Simulation summary

When CuPt-type In$_{0.5}$Al$_{0.5}$P is calculated with PBEsol, the volume is 22.8 Å³ per atom.

When orthorhombic YSc$_{2}$GaN$_{4}$ in Pmm2, no. 25 is calculated with r2SCAN+rVV10, the electron effective mass is 0.75 electron masses.

When orthorhombic ZrFe$_{3}$Co$_{2}$ in Imm2, no. 44 is calculated with PBEsol, the volume is 12.5 Å³ per atom.

When orthorhombic TiCrMo in Imma, no. 74 is calculated with HSE06, the density of states within about 0.2 eV of the Fermi level is 0.407 states/eV per atom.

When Tl2BiAsTe4 in P2/m is calculated with r2SCAN, the bulk modulus is 34 GPa.

When Ta2Rh in I4/mcm is calculated with PBEsol, the density of states within about 0.2 eV of the Fermi level is 0.710 states/eV per atom, the shear modulus (Hill average) is 77.76 GPa, the Young's modulus (Hill average) is 210.8 GPa, the elastic constant C11 is 356.8 GPa, the elastic constant C12 is 213.0 GPa and the elastic constant C13 is 153.3 GPa.

We ran MACE-MPA-0 (machine-learned potential) on trigonal Ba$_{3}$As$_{2}$ in P-3m1, no. 164 (remark: doubtful: it relaxed to a cell whose proportions differ from the given one's by over 8%) and found that its highest zone-centre vibration of the computed cell is 125.2 cm⁻¹.

When rhombohedral CaZrO$_{3}$ in R-3, no. 148 is calculated with HSE06, the calculated smallest direct gap is 6.565 eV.

When SrIr2In2 in I4/mmm is calculated with LDA, the density of states within about 0.2 eV of the Fermi level is 0.462 states/eV per atom.

When monoclinic NaHS in P2$_{1}$/m, no. 11 is calculated with PET-OMat-S (machine-learned potential) (remark: without LO-TO splitting), the highest zone-center phonon is 2559 cm⁻¹.

When tetragonal Ta$_{2}$Pd in P4/nmm, no. 129 (+1.5% shear strain between [001] and [100]) is calculated with PET-OMAD-S (machine-learned potential), the energy relative to the unstrained cell is 0.975 meV/atom and the shear stress is 1.224 GPa.

Measurements on unstrained PtS (P42/mmc) find a volume of 18.36 Å³/atom (diffraction). We ran LDA on tetragonal PtS in P4$_{2}$/m, no. 84 (+0.75% biaxial strain in the (001) plane) and found that its volume is 16.7 Å³ per atom.

When Cd2SnO4 in Pbam (-1.2% biaxial strain in the (100) plane) is calculated with evGW@r2SCAN, the calculated band gap is 2.09 eV.

When tetragonal CdSiP$_{2}$ in I-42d, no. 122 (-0.5% biaxial strain in the (001) plane) is calculated with PBEsol (remark: without LO-TO splitting), the highest zone-center phonon is 479 cm⁻¹.

When tetragonal SrPdAuSi$_{2}$ in I-4m2, no. 119 is calculated with HSE06, the density of states within about 0.2 eV of the Fermi level is 0.339 states/eV per atom, the shear modulus (Hill average) is 45.40 GPa, the Young's modulus (Hill average) is 118.2 GPa, the elastic constant C11 is 164.3 GPa, the elastic constant C12 is 45.36 GPa and the elastic constant C13 is 78.03 GPa.

When tetragonal Cs$_{2}$HgSiSe$_{4}$ in I-42m, no. 121 is calculated with PBEsol+D3 (remark: doubtful), the electron effective mass is 0.52 electron masses.

When trigonal SrTiV$_{2}$O$_{8}$ in P-3m1, no. 164 is calculated with HSE06, the calculated band gap is 3.83 eV.

When Rh3Cd in P63/mmc is calculated with HSE06, the formation energy is 0.00 eV per atom.

When tetragonal Y$_{2}$PdAg in P4/mmm, no. 123 is calculated with r2SCAN, the formation energy is -0.62 eV per atom.

When cubic TiPdNiSi in F-43m, no. 216 is calculated with AM05, the density of states within about 0.2 eV of the Fermi level is 0.642 states/eV per atom and the mean Fermi velocity is 3.027 10⁵ m/s.

When rhombohedral ordered In$_{0.6}$Al$_{0.4}$As$_{0.4}$Sb$_{0.6}$ in R3m, no. 160 is calculated with r2SCAN, the formation energy is -0.28 eV per atom.

When tetragonal Rb$_{2}$Sc$_{2}$F$_{4}$Br$_{3}$Cl in I4mm, no. 107 (-4.5% biaxial strain in the (001) plane, other dimensions held) is calculated with PBEsol, the static dielectric constant is 8.4.

We ran PBEsol on orthorhombic Ga$_{3}$PSb$_{2}$ in Imm2, no. 44 and found that its volume is 25.4 Å³ per atom.

When monoclinic MgRuGe$_{2}$O$_{6}$ in C2/m, no. 12 is calculated with PBEsol+DMFT, the largest lasting moment of a d shell in the paramagnet is 0.000 μB and the largest instantaneous moment of a d shell is 0.935 μB.